Computed values

| Crystal | Symmetry | Case | Functional | Remark | Result | measured |
|---|---|---|---|---|---|---|
| wurtzite gallium nitride | - | -1.2% uniaxial deformation along [1-100] | Tersoff (force field) | - | volume 11.3 Å³ per atom | unstrained GaN (P63mc): volume 11.52 Å³/atom (diffraction) |
| rhombohedral Au2PdSn4 | R-3m, #166 | +3% uniaxial deformation along [0001] | PET-MAD-S 1.6 (machine-learned potential) | - | volume 23.2 Å³ per atom | - |
| NbMo | Fd-3m | - | hybrid DFT (HSE06) | - | volume 16.4 Å³ per atom | - |
| orthorhombic C3NTi3V | Amm2, #38 | - | OFR2 | doubtful: it includes the strain energy of another functional's geometry | formation energy -1.18 eV per atom | - |
| monoclinic Cl4InMoO | C2, #5 | - | r2SCAN+rVV10 | - | theoretical band gap 0.39 eV | - |
| trigonal DyNi2O6 | P-31m, #162 | - | DFT (PBEsol) | - | formation energy -1.48 eV per atom | - |
| TiPd2 | Fmmm | - | PBEsol+DMFT | - | largest lasting moment of a d shell in the paramagnet 0.151 μB; largest instantaneous moment of a d shell 1.589 μB; mass enhancement of the quasiparticles 1.147 | - |
| Fr2Li3I2Br3 | C2/m | - | DFT (PBEsol) | - | formation energy -1.63 eV per atom | - |
| Mn2Co3Al | Cmmm | +1.5% biaxial strain in the (100) plane | DFT (r2SCAN) | - | volume 11.6 Å³ per atom | - |
| tetragonal HgLi2Se4Si | I-4, #82 | - | MS2 | doubtful: it includes the strain energy of another functional's geometry | formation energy -0.77 eV per atom | - |
| tetragonal CoGe2IrY | I-4m2, #119 | - | DFT (r2SCAN) | - | volume 16.6 Å³ per atom | - |
| AuPdCuSn | I-4m2 | - | MACE-MPA-0 (machine-learned potential) | - | shear modulus (Hill average) 19.24 GPa; Young's modulus (Hill average) 54.55 GPa; elastic constant C11 125.3 GPa; elastic constant C12 94.37 GPa; elastic constant C13 106.0 GPa; elastic constant C33 142.5 GPa | - |
| cubic LuO6PSr2 | Fm-3m, #225 | C2/m starting geometry | DFT (PBEsol) | - | lowest optical phonon at the zone centre (negative if imaginary) 51.64 cm⁻¹; mean electronic relative permittivity 4.157; long-wavelength refractive index (mean over directions) 2.039; birefringence (extraordinary less ordinary index) 0.000 | - |
| orthorhombic MgPd5 | Cmmm, #65 | - | HISS | - | theoretical band gap 0.00 eV | - |
| tetragonal ordered In0.5Ga0.5As | I-42d, #122 | - | HISS+SOC | - | theoretical band gap 0.98 eV | In0.5Ga0.5As (alloy, F-43m): band gap 0.75 eV |
| rhombohedral ordered Ga0.25Al0.75N | R-3m, #166 | -1.5% uniaxial deformation along [1-100] | PET-OMat-S (machine-learned potential) | - | mean lattice thermal conductivity at 300 K 16.44 W/(m K); lattice thermal conductivity across the c axis at 300 K 20.03 W/(m K); lattice thermal conductivity along the c axis at 300 K 9.248 W/(m K); mean lattice thermal conductivity at 300 K with a single isotope of each element 16.51 W/(m K) | - |
| monoclinic silver diphosphide | P2_1/c, #14 | (100) plane strained biaxially by +1% | DFT (r2SCAN) | - | longest distance from P to its first shell of neighbours 2.707 Å; strain normal to the (100) plane -0.697 % | - |
| monoclinic O7Sc2SiSn | Cm, #8 | constrained to the Sc2SnGeO7 lattice | DFT (r2SCAN) | without LO-TO splitting | highest zone-center phonon 1037 cm⁻¹ | - |
| Nb3Te4 | P63/m | - | DFT (PBEsol) | - | formation energy -0.50 eV per atom | - |
| monoclinic In3S2Se2 | C2/m, #12 | - | PET-OMat-S (machine-learned potential) | - | shear modulus (Hill average) 23.58 GPa; Young's modulus (Hill average) 58.58 GPa; Poisson's ratio (Hill average) 0.242; longitudinal speed of sound in a polycrystal 3.583 km/s; transverse speed of sound in a polycrystal 2.090 km/s; elastic Debye temperature 236.4 K | - |
| triclinic CoNiPtW | P-1, #2 | - | PBEsol+DMFT | - | largest lasting moment of a d shell in the paramagnet 0.248 μB; largest instantaneous moment of a d shell 1.484 μB; mass enhancement of the quasiparticles 1.216 | - |
| rhombohedral HfLu2MgO6 | R-3, #148 | constrained to the MgLa2HfO6 lattice | HSE06+BSE | - | refractive index at 589 nm with excitons 2.086 | - |
| tetragonal Br5ClCs2Li4 | I-42m, #121 | external pressure of 1 GPa | DFT (PBEsol) | - | theoretical smallest direct gap 4.787 eV | - |
| tetragonal C3Ge2 | I-4m2, #119 | - | TM | - | formation energy 0.60 eV per atom | - |